Calculated properties

* As₃Ga₆InN₄ (R3m): HSE calculated band gap 0.00 eV
* Al₂In₃Sb₆Tl (Pmm2): r²SCAN calculated band gap 0.17 eV
* GaSc2N3 (Amm2): r²SCAN calculated band gap 1.50 eV
* GaInK₂Sb₂ (Cm): LAK calculated band gap 0.17 eV
* PSeSn (Pnna), -2% (001) biaxial strain: HSE calculated band gap 2.10 eV
* C14H14N4O4 (P-1), +3% biaxial strain in the (100) plane: DD-PBE0 calculated band gap 4.96 eV
* Sn2GeSeTe2 (P3m1), -3% biaxial strain in the (0001) plane, other dimensions held: GGA-PBEsol calculated band gap 0.00 eV
* Hg₂Se₅SnZn₂ (R3m): HSE calculated band gap 0.56 eV
* Ca2Al2Te5 (P-3m1), -1.6% biaxial strain in the (0001) plane: HSE03 calculated band gap 1.01 eV
* Na4KI5 (R-3m): HSE calculated band gap 4.62 eV
* GeMn₈ (I4/mmm), at the lattice parameters of Co₈Ge: r²SCAN calculated band gap 0.00 eV
* BaZn₂ (Imma): r²SCAN+SOC calculated band gap 0.00 eV
* Cs₂InSb (P2₁/m), +1% uniaxial deformation along [010], cell otherwise fixed: GGA-PBEsol calculated band gap 0.26 eV
* Ca₂Cd₃Cu₂ (C2/m), -0.8% (001) biaxial strain: r²SCAN calculated band gap 0.00 eV
* SSb₄Se₃Te₄ (P1), uniaxial [010] strain of -2%: BEEF-vdW calculated band gap 0.00 eV
* C₆H₇N₃OS (P2₁/c), at p = 3 GPa: HSE06+D3 calculated band gap 3.16 eV
* tetragonal HfO₃Sr (I4/mcm), uniaxial [110] strain of -1.5%: DFT-LDA calculated band gap 3.97 eV; vs observed: unstrained HfO3Sr (cubic perovskite, Pm-3m): band gap 6.1 eV
* As₄BGa₄P (Imm2): GW (G0W0 from r²SCAN) calculated band gap 0.93 eV
* Sc₃Se₂Si (C2/m), Immm ordering: r²SCAN calculated band gap 0.00 eV
* Nb₂Se₃ (P2₁/m), shear strain of +4.5% between the [001] and [010] directions: MS-PBEl calculated band gap 0.00 eV; vs observed: unstrained Nb2Se3 (P21/m): band gap 0 eV (a metal, no gap)
* C₄H₁₂I₄N₂ (P1̄), at p = 3 GPa: evGW0@r²SCAN calculated band gap 3.75 eV
* PtRh₅ (P4/mmm), at the lattice parameters of Rh₅Co: HSE03 calculated band gap 0.00 eV
* TaW6Nb (P4/mmm): vdW-DF3-opt1 calculated band gap 0.00 eV
* C₆H₄BCl₃N₂Se (C2/m), at p = 1.5 GPa: rVV10 calculated band gap 1.31 eV
* CaCoMoO₆Sr (P4/n): GGA-PBEsol calculated band gap 0.00 eV
* InPbPt₁₀ (Pmmm): WC calculated band gap 0.00 eV
* PbRbTe₂ (I4/mcm): r²SCAN calculated band gap 0.00 eV
* OS₈ (Pca2₁): HSE06+D3(BJ) calculated band gap 3.28 eV
* C7H4Cl2O (P21), at 2 GPa: DSH calculated band gap 4.70 eV
* Ta3Co (Cmcm), on the lattice of Ta3Rh: HSE calculated band gap 0.00 eV
* Br₆SbSnTl (P312), -2.4% (0001) biaxial strain: DD-r²SCANH calculated band gap 3.31 eV
* CSe2 (P42/mnm), at 4 GPa, started as P41212: r²SCAN+rVV10 calculated band gap 1.07 eV